DFT results

Sr$_2$HfSnO$_6$ (space group I4/m) by r²SCAN (remark: doubtful) -> hole mass (harmonic mean over directions) 1.992 m_e
γ-Y$_2$Si$_2$O$_7$, (001) biaxial strain, ε = -2.25% by PET-OMat-S (machine-learned potential) -> volume 13 Å³/atom [experiment: unstrained Y2Si2O7 (C2/m): volume 12.91 Å³/atom (100 K, diffraction)]
MgSnO$_2$ (space group P3m1) by PBE -> density 4.292 g/cm³, mean distance to the nearest neighbour 2.089 Å, lattice constant a 3.423 Å, lattice constant c 26.69 Å, mean distance from the Sn site to its 4 nearest neighbours 2.495 Å
VHfSSe$_3$ (space group P3m1) by r2SCAN+rVV10 -> computed band gap 0.0 eV
Ta$_3$WO$_8$ (space group P2/m) by PBEsol -> mean distance from the Ta site to its 6 nearest neighbours 2.043 Å
zinc blende Si$_{0.5}$Ge$_{0.5}$ (space group F$\bar{4}$3m) by GFN1-xTB (tight binding) -> energy relative to the R-3m structure 4.42 meV/atom
MnSb$_2$F$_{12}$, sheet, in-plane uniaxial ε = +0.75%, ⊥ shortest lattice translation by r²SCAN -> largest spin moment on one atom 4.258 μB, energy relative to the unstrained cell 0.087 meV/atom, uniaxial stress, positive in tension 0.228 N/m
ordered Mg$_{0.25}$Cd$_{0.75}$S$_{0.5}$Se$_{0.5}$ (space group Cm), (001) biaxial strain, ε = -1% by PW91 -> hole mass (harmonic mean over directions) 0.302 m_e, energy relative to the unstrained cell 1.071 meV/atom, mean in-plane stress, positive in tension -0.626 GPa
Ca$_2$RuMnO$_6$ (space group P2$_1$/c) by r²SCAN -> largest spin moment on one atom 3.540 μB
NbW3Se8 (space group Imm2), +4.5% shear strain between [001] and [010] by LDA (remark: doubtful) -> density of states within about 0.4 eV of the Fermi level 0.261 states/eV per atom
MgCdSn2O6 (space group R3), -0.5% biaxial strain in the (0001) plane by PBEsol -> electron effective mass 0.23 m_e
MgGaTe$_2$I (space group P2/m) by PBEsol -> volume 31 Å³/atom
MnGeN$_2$ (space group P3m1), (0001) biaxial strain, ε = +1% by PBEsol (remark: not the ground state) -> density of states within about 0.2 eV of the Fermi level 0.563 states/eV per atom, mean Fermi velocity 2.515 10⁵ m/s, spin polarisation near the Fermi level -23.48 %, largest spin moment on one atom 2.410 μB [experiment: unstrained MnGeN2 (phase not stated): ordered moment 4.8 μB (for Mn, 4.2 K)]
cubic perovskite BaRuO$_3$, ε_[111] = +2%, uniaxial by revPBE (remark: doubtful) -> density of states within about 0.2 eV of the Fermi level 0.503 states/eV per atom, largest spin moment on one atom 1.166 μB
wurtzite GaP by GW (G0W0 from PBE) -> computed band gap 2.0 eV [experiment: GaP (wurtzite, P63mc): band gap 2.13 eV (nanostructure, 4 K)]
halite (NaCl) by GW (G0W0 from PBE) -> computed band gap 8.2 eV [experiment: band gap 8.6 eV (298 K)]
ordered Sc$_{0.5}$Al$_{0.5}$N (space group R$\bar{3}$m), R$\bar{3}$m ordered phase, 38% dissimilar pairs by PBEsol -> volume 10 Å³/atom
BaCdAsF (space group P4/nmm), ε_[001] = +2%, uniaxial by LDA -> electron effective mass 0.24 m_e
Ba$_2$LaTaO$_6$ (space group R$\bar{3}$), ε_[0001] = -0.75%, uniaxial by PET-OMAD-S (machine-learned potential) -> energy relative to the unstrained cell 0.322 meV/atom, uniaxial stress, positive in tension -0.891 GPa
CdCl2 (space group P42/mnm) by PBEsol+D3(BJ) -> computed smallest direct gap 2.138 eV [experiment: CdCl2 (R-3m): band gap 6.4 eV (single crystal, near-normal-incidence reflectance)]
ordered Ga$_{0.25}$Al$_{0.75}$N (space group P3m1), ε_[0001] = -1.6%, uniaxial by PET-OMAD-S+D3(BJ) (machine-learned potential) -> energy relative to the unstrained cell 2.702 meV/atom, uniaxial stress, positive in tension -5.032 GPa
KTaO3 (space group Pm-3m), -3% biaxial strain in the (001) plane by PBE (remark: doubtful) -> hole mass (harmonic mean over directions) 1.470 m_e
HfO$_2$ (space group Pca2$_1$) by r²SCAN -> lattice constant a 5.222 Å, lattice constant b 5.008 Å, lattice constant c 5.037 Å, density 10.61 g/cm³, mean distance to the nearest neighbour 2.053 Å [experiment: HfO2 (phase not stated): density 10 g/cm³]
CuInW$_2$O$_8$ (space group P2), ε_[001] = +1%, uniaxial by PBEsol -> volume 12 Å³/atom [experiment: unstrained CuInW2O8 (C2/c): volume 11.68 Å³/atom (diffraction)]